Calculated properties

With DFT-PBE, we obtain for AlB4Sb5 [Cm] a density of states within about 0.4 eV of the Fermi level of 0.110 states/eV per atom. Calculations on the (001) surface plane of Na4OBr2 [I4/mmm, tetragonal] (7.3 Å thick) with DFT-PBE yield an ionization energy of 4.08 eV. With PW91, we obtain for the (100) surface plane of LiAl3 [I4/mmm, tetragonal] (6.1 Å thick) a calculated band gap of 0.00 eV. With DFT-PBE, we obtain for the (001) surface plane of B20 manganese monosilicide [P213, cubic] (9.0 Å thick) a mean distance to the nearest neighbour of 2.341 Å, a distance between the film's outermost nuclei of 7.638 Å and a shortest distance between two atoms of 2.300 Å. With vdW-DF-cx, we obtain for a freestanding sheet of cadmium chloride [R-3m, rhombohedral] (1L) an ionization energy of 7.92 eV. With HSE06@PBE, we obtain for the (110) surface plane of CsKO [F-43m, cubic] (11.7 Å thick) an ionization energy of 3.34 eV. With RPBE, we obtain for the (11-20) surface plane of Zn4S3Te [P3m1, trigonal] (5.9 Å thick) a calculated band gap of 2.36 eV. Calculations on neutral antisite C on the Si sublattice (site 1 of 2) in TaSiC2 [P3m1, trigonal] (biaxially strained by +1.5% in the (0001) plane (ordered-cell indices), supercell of 32 atoms) with DFT-PBE yield a density of states within about 0.4 eV of the Fermi level of 0.285 states/eV per atom. With DFT-PBE, we obtain for Ta2Nb4HgSn [Pm, monoclinic] a volume of 18.7 Å³/atom. With DFT-PBEsol, we obtain for K5BaSrSb3 [I-4m2] a density of 3.119 g/cm³, a mean distance to the nearest neighbour of 3.544 Å, a lattice constant a of 5.740 Å, a lattice constant c of 25.39 Å, a mean distance from Sr to its 4 nearest neighbours of 3.401 Å and a mean distance from Ba to its 4 nearest neighbours of 3.401 Å. With DFT (LDA), we obtain for FePtPdNi [Pmmm] (remark: doubtful: it includes the strain energy of another functional's geometry) a formation energy of -0.08 eV/atom. Experiment gives ZrO2 (Pca21) a = 5.26, b = 5.068, c = 5.077 Å (diffraction, on the paper's own axes). With DFT-r2SCAN, we obtain for polar orthorhombic zirconia a lattice constant a of 5.285 Å, a lattice constant b of 5.072 Å and a lattice constant c of 5.098 Å. Experiment gives HgTe (F-43m) an ionisation energy of 5.5 eV (photoelectric threshold). Calculations on the (110) surface plane of zinc-blende mercury telluride (9.2 Å thick) with DFT-PBEsol yield an ionization energy of 4.90 eV. Calculations on a (10-10) thin film of zirconium monogermanide (ca. 10 Å thick) with rev-vdW-DF2 yield a work function of 4.57 eV. With DFT-PBEsol, we obtain for the (101) surface plane of CaCo2As2 [I4/mmm, tetragonal] (7.4 Å thick) a density of states within about 0.2 eV of the Fermi level of 0.602 states/eV per atom and a largest spin moment on one atom of 0.000 μB. Calculations on Mn2NiO3 [P-3m1, trigonal] with DFT-PBE yield a lattice constant a of 3.121 Å and a lattice constant c of 7.290 Å.